PBEsol gives F4MnZn [C2/c, #15] a V/N of 11.6 A^3/atom.
rev-vdW-DF2 predicts that S8TaW3 [Imm2, #44] (at 3 GPa) has a V/N of 17.2 A^3/atom.
MACE-MPA-0 (machine-learned potential) gives CoIrTi2 [R-3m, #166] a V/N of 14.4 A^3/atom.
PET-MAD-S 1.6+D3(BJ) (machine-learned potential) gives C7H4BrNO [P21, #4] a V/N of 11.6 A^3/atom. When C7H4BrNO (P21) is measured, the volume is 11.71 Å³/atom (100 K, diffraction).
r²SCAN predicts that L10 RhV (-1% uniaxial strain along [100]) has a V/N of 13.3 A^3/atom. In experiments on unstrained RhV (P4/mmm), the volume is 13.58 Å³/atom (diffraction).
PBEsol gives Cl6Cs2LiMn [Fm-3m, #225] a V/N of 24.8 A^3/atom.
EAM (force field) gives TiCoCu [P4/nmm] (remark: doubtful: it relaxed to a cell whose proportions differ from the given one's by over 8%) a V/N of 13.4 A^3/atom.
rev-vdW-DF2 predicts that PbF4 [I-43m] (remark: doubtful: two programs disagree under rev-vdW-DF2) has a V/N of 14.5 A^3/atom. As measured, PbF4 (I4/mmm) has a volume of 14.48 Å³/atom (diffraction).
PBEsol predicts that Cu4Hf3Nb [P4/mmm, #123] has a V/N of 15.9 A^3/atom.
PET-OMat-S (machine-learned potential) predicts that HfZnZr4 [P4/mmm, #123] has a V/N of 21.7 A^3/atom.
GAM gives Nb3P8Ta [P1, #1] (remark: doubtful: it relaxed to a cell whose proportions differ from the given one's by over 8%) a V/N of 14.8 A^3/atom.
r²SCAN predicts that BaPdS2 [Cmcm, #63] (-3% biaxial strain in the (001) plane) has a V/N of 24.8 A^3/atom.
r2SCAN+D3(BJ) predicts that C10H6Br2CuI4N2 [P-1, #2] has a V/N of 17.8 A^3/atom. Experiment gives C10H6Br2CuI4N2 (P-1) a volume of 18.18 Å³/atom (293 K, diffraction).
PBEsol predicts that Au2Ba2CdMg4Zn [P4mm, #99] has a V/N of 25.6 A^3/atom.
LDA predicts that Mg3Sn2S2Te3 [R3m] has a V/N of 24.5 A^3/atom.
MACE-MPA-0 (machine-learned potential) predicts that Mg3HfTi2Ag6 [Cmmm] (remark: doubtful: it relaxed to a cell whose proportions differ from the given one's by over 8%) has a V/N of 18.4 A^3/atom.